Simulation summary

Crystal; Space group; observed; Method; Volume per atom [Å³/atom]
GeLi3; P-6m2, #187; -; DFT (PBE); 15
elpasolite Cs2NaBiF6; Fm-3m; volume 19.40 Å³/atom (diffraction); DFT (r2SCAN); 19
Ba3O5TeYb2; P4/mmm, #123; volume 20.34 Å³/atom (180 K, diffraction); DFT (r2SCAN); 21
Ba7O11Rh2; I4/mmm, #139; -; DFT (r2SCAN); 17
YAgSe2; P-421m; -; r2SCAN+rVV10; 24
Mn4FeBe7; P-3m1; -; DFT (r2SCAN); 10
CuPd2RbS4; C2/m, #12; -; DFT (r2SCAN); 25
As5Cs2Fe2Zn4; I4/mmm, #139; -; DFT (r2SCAN); 24
tetragonal BaFe2As2; I4/mmm; volume 20.43 Å³/atom (293 K, diffraction); DFT (PBE); 20
MnAlI5; C2/c; -; r2SCAN+U+rVV10; 40
O3Pb2; Pcca, #54; O3Pb2 (P21/c): volume 15.28 Å³/atom (diffraction); DFT (r2SCAN); 16
NaSr2Sb; Fm-3m; -; r2SCAN+rVV10; 34
AgRuO3; R-3c; -; DFT (r2SCAN); 13
Ce2FeZn6; Fm-3m, #225; -; DFT (r2SCAN); 19
F4Re; I4/m, #87; -; DFT (r2SCAN); 14
CuHg2Pd4Sn; P4/mmm, #123; -; DFT (r2SCAN); 16